r2SCAN predicts that HoScB4 (space group Immm) has a volume of 11.0 Å³ per atom.
r2SCAN predicts that HfWSi (space group Pnma) has an E_f of -0.65 eV atom⁻¹.
G0W0 from r2SCAN gives rhombohedral perovskite cesium tribromogermanate (start: r²SCAN) a lowest direct r2SCAN+G0W0 bandgap of 2.76 eV and a smallest vertical gap minus band gap by single-shot GW on r2SCAN orbitals of 0.00 eV.
PBEsol predicts that elpasolite cesium lithium lanthanum chloride has a volume of 29.7 Å³ per atom.
r2SCAN+D4 predicts that PSBr (space group Pbcm) has a mass density of 2.72 g/cm^3 and an E_compound − E_competing phases of 35 meV per atom.
isotropic Eliashberg theory in PBEsol predicts that Ti3Sb (space group Pm-3n) has an isotropic Migdal–Eliashberg critical temperature of 19.9 K. Measurements on Ti3Sb (Pm-3n) find a superconducting temperature of 5.8 K (A15).
r2SCAN+rVV10 gives Rb3Sn2O3Br (space group P-3m1) a volume of 25.8 Å³ per atom.
r2SCAN gives Y5GaAl2Si7 (space group P-6m2) an E_compound − E_competing phases of 56 meV per atom and an electronic density of states at the Fermi level N(EF) of 0.42 per eV per atom.
Boltzmann equation in PET-MAD, on a structure that the potential relaxed and DFT didn't predicts that LiCaAlSb2 (space group P3m1) (temperature: 300, grain: 50) has a fractional contribution of the wave-like channel to κph at room temperature from the BTE using a machine-learning potential (MLP) of 1 %, a Γ_4ph/Γ_total of heat-carrying modes (300 K, BTE, ML potential) of 9 %, a mean free path above which phonons carry half of the heat at room temperature (Boltzmann transport, machine-learned potential) of 40.2 nm and a mean phonon thermal conductivity κph at room temperature and 50 nm grain size from the Boltzmann transport equation with a machine-learned interatomic potential of 2.86 W/m-K.
r2SCAN gives samarium orthotantalate (SmTaO4) (space group P21/c) a volume of 12.9 Å³ per atom.
HSE06 predicts that RbSnF3 (space group Pmmn) has a computed band gap of 4.54 eV.
a calculation of effective masses (r2SCAN on HSE06's structure, without spin-orbit coupling) gives BaSrBiTaO6 (space group P21) an average effective mass of holes with the r²SCAN functional of 0.89 m_0, an electron density-of-states effective mass of 1.05 m_0, a m*e along the lightest axis of 0.57 m_0, a m*e along the heaviest axis of 1.71 m_0, a CB to CB+1 separation ΔE at the CBM k-point of 0.21 eV and a hole density-of-states effective mass of 1.81 m_0.
r2SCAN gives CaTl3 (space group Pm-3m) an E_f of -0.29 eV atom⁻¹.
r2SCAN predicts that DyOs3B2 (space group P6/mmm) has an E_f of -0.39 eV atom⁻¹.
PBEsol gives MgAlSiN3 (space group P21) a minimum principal strain per unit electric field along the polar axis of -3.7 pC/N, a max. thickness-shear k² of 11.0 %, a maximum effective transverse piezoelectric coefficient e31,f of 1.43 C/m² and a maximum energy harvesting figure of merit e31,f²/ε of 19.3 GPa.
r2SCAN+rVV10 predicts that Zr2SnN (space group P63/mmc) (wavelength: 633, thickness: 10) has a chroma C* of 4, an α_sol (flat surface) of 39 %, a visible light transmittance of a film 10 nm thick of 22 %, a width of the energy window where the principal components of Re ε differ in sign of 0.00 eV and a reflectance contrast between polarisations at 633 nm of 1 points.
r2SCAN gives Na3TaO4 (space group C2/m) a mass density of 5.38 g/cm^3, an E_compound − E_competing phases of -100 meV per atom and a cohesive energy Ec of 5.34 eV atom⁻¹.
r2SCAN+rVV10 gives Tl4BaS3 (space group R-3m) a volume of 30.5 Å³ per atom.
PBEsol, Reuss's bound at 300 K gives Rh3Pb7 (space group Im-3m) a BR (300 K, PBEsol) of 81.8 GPa.
PBE gives Ni3GaAl3Si2 (space group I-4m2) a magnetization M of 0.00 μB per atom.
r2SCAN with spin-orbit coupling predicts that BaIrGe2Sb (space group I4mm) has a r2SCAN mean spin splitting at EF of 130 meV.
r2SCAN+rVV10 predicts that HgCdSiTe4 (space group Pc) has an E_f of -0.24 eV atom⁻¹.
PBEsol predicts that HfTi2N3 (space group P-3m1) has an electron-phonon-coupling-weighted log-average phonon energy of 31.9 meV, an intrinsic London penetration depth of 37 nm, a superconducting coherence length in the clean limit of 83 nm, a superconducting gap variation over the Fermi surface of 38 % and a λ⟨ω²⟩ of 1076 meV².
optB86b-vdW gives CsInCl4 (space group P42/nmc) a volume of 36.8 Å³ per atom.
r2SCAN, from the optical spectrum gives Li5PtBi2 (space group P-4m2) (wavelength: 633, thickness: 10) a free-carrier plasma frequency ωp of 3.77 eV.
derived from a calculation of masses (PBEsol's bands fitted to HSE06's, without spin-orbit coupling) gives LiSiS (space group P-3m1) a HSE06 limited electron DOS mass of 0.35 m_0.
r2SCAN gives KAu4In6 (space group P-6m2) a volume of 23.3 Å³ per atom. As measured, KAu4In6 (P-6m2) has a volume of 22.70 Å³/atom (293 K, diffraction).
PBEsol gives Mg3Pd2Bi (space group P4/mmm) an electron-phonon-coupling-weighted log-average phonon energy of 7.2 meV, an intrinsic London penetration depth of 36 nm, a superconducting coherence length in the clean limit of 2225 nm and a λ⟨ω²⟩ of 76 meV².
at 0 K, the Pockels tensor predicts that Sr8Sb4H2O (space group I4/mmm) has a max. clamped EO coefficient rij of 0.00 pm/V, a maximum clamped electro-optic figure of merit n³r/ε (ε along the field) of 0.00 pm/V and a largest n³r at constant strain of 0.00 pm/V.
r2SCAN+D4 gives mercury(II) metavanadate (HgV2O6) (space group C2/m) an εs of 17.5.
r2SCAN+rVV10 gives AuAlS2 (space group R-3m) a mass density of 6.25 g/cm^3, an E_compound − E_competing phases of -40 meV per atom and a cohesive energy Ec of 4.28 eV atom⁻¹.
r2SCAN predicts that YCuS2 (space group P3m1) has a mass density of 4.44 g/cm^3, an E_compound − E_competing phases of 6 meV per atom and a cohesive energy Ec of 5.08 eV atom⁻¹.